Simulation summary

| compound | space group | case | method | remark | atomic volume [Å³/atom] | lab value |
|---|---|---|---|---|---|---|
| C22H14N2 | P21/c, No. 14 | P = 2 GPa | r2SCAN+D3(BJ) | - | 8.2 | C22H14N2 (P21/c) at ambient pressure: volume = 9.59 Å³/atom (293 K, diffraction) |
| BaLuCuFeO5 | P4mm | - | MACE-MPA-0 (machine-learned potential) | not the ground state | 13.5 | volume = 12.58 Å³/atom (diffraction) |
| Ba3ZnP2O | P4/mmm, No. 123 | P = 1.5 GPa | r2SCAN meta-GGA | - | 30.1 | - |
| ThCuSbO | P4/nmm | - | MACE-MPA-0 (machine-learned potential) | - | 19.2 | - |
| Hf3Zr3PtCu | R3, No. 146 | - | DFT (PBEsol) | - | 19.2 | - |
| Rb2GeH5F | I4mm, No. 107 | - | DFT (PBEsol) | - | 15.2 | - |
| LiAgSn2Te2F2 | P-4m2, No. 115 | - | PET-MAD-S 1.6 (machine-learned potential) | - | 21.4 | - |
| TiPdGe | P-6m2, No. 187 | - | DFT (PBEsol) | - | 15.1 | TiPdGe (P-62m): volume = 15.52 Å³/atom (293 K, diffraction) |
| Pd6Se | R-3m, No. 166 | - | r2SCAN meta-GGA | - | 15.4 | - |
| TiMnO3 | R3c | at 7.5 GPa | rigid-ion Morse (force field) | - | 10.3 | TiMnO3 (R-3) at ambient pressure: volume = 10.89 Å³/atom (diffraction) |
| MgZn5Se4Te2 | P31m, No. 157 | - | SevenNet-l3i5 (machine-learned potential) | - | 26.3 | - |
| CaH2 | Fm-3m, No. 225 | +0.5% (001) biaxial strain | BLYP+D3 | - | 13.3 | unstrained CaH2 (Pnma): volume = 12.23 Å³/atom (293 K, diffraction) |
| Nb5Ag | Cmmm, No. 65 | -1.6% strain applied along the [001] axis | SevenNet-l3i5 (machine-learned potential) | - | 18.2 | - |
| Fe3Se4 | C2/m | - | PET-OMat-S (machine-learned potential) | - | 16.5 | volume = 17.70 Å³/atom (diffraction) |
| CuB2GeO6 | R-3, No. 148 | - | r2SCAN meta-GGA | - | 8.7 | - |
| InAg2Sb | P4/mmm, No. 123 | - | DFT-LDA | - | 22.2 | - |